Task: estimate the PBEsol result for Ni7Al (Fm-3m, No. 225).
Answer: volume 10.7 Å³ per atom

Task: estimate the PET-OMat-S (machine-learned potential) result for Fe2In3 (P-3m1, No. 164).
Answer: volume 19.4 Å³ per atom

Q: What does r2SCAN+D4 give for C4S6 (P21/c, No. 14)?
A: The volume is 18.9 Å³ per atom.

Task: estimate the r2SCAN result for Fe5GaIn2 (P4/mmm, No. 123) (under 5 GPa).
Answer: volume 13.9 Å³ per atom

Task: estimate the SevenNet-0 (machine-learned potential) result for YAgGa (C2/m, No. 12).
Answer: volume 21.5 Å³ per atom

As measured, NbS (P63/mmc) has a volume of 15.42 Å³/atom (diffraction).
Q: What does PBEsol give for NiAs-type NbS (P63/mmc, No. 194)?
A: The volume is 15.1 Å³ per atom.

Q: What does SevenNet-l3i5 (machine-learned potential) give for ordered Hf0.5Ti0.5NiSi (Amm2, No. 38) (biaxially strained by +1.5% in the (001) plane) (remark: doubtful: it relaxed to a cell whose proportions differ from the given one's by over 8%)?
A: The volume is 14.6 Å³ per atom.

Q: What does LDA give for Ti3GaC (Pm-3m, No. 221)?
A: The volume is 13.6 Å³ per atom.

Task: estimate the HSE06 result for Pd3S (Cmcm, No. 63) (ε_[100] = +1.5%, uniaxial).
Answer: volume 15.6 Å³ per atom

Task: estimate the r2SCAN result for MoPtPdCu (F-43m, No. 216).
Answer: volume 14.6 Å³ per atom

Q: What does MS1 give for InAl4AsPSb3 (P1)?
A: The volume is 27.2 Å³ per atom.

Task: estimate the r2SCAN result for Pu4SeS3 (Pm-3m) (+0.8% biaxial strain in the (001) plane).
Answer: volume 23.5 Å³ per atom